C20S2F14 (C2/m): theory against experiment

### Volume
| source | value | notes |
|---|---|---|
| r²SCAN+rVV10 | 11.72 Å³/atom | calculated |
| measured | 11.92 Å³/atom | 100 K, diffraction |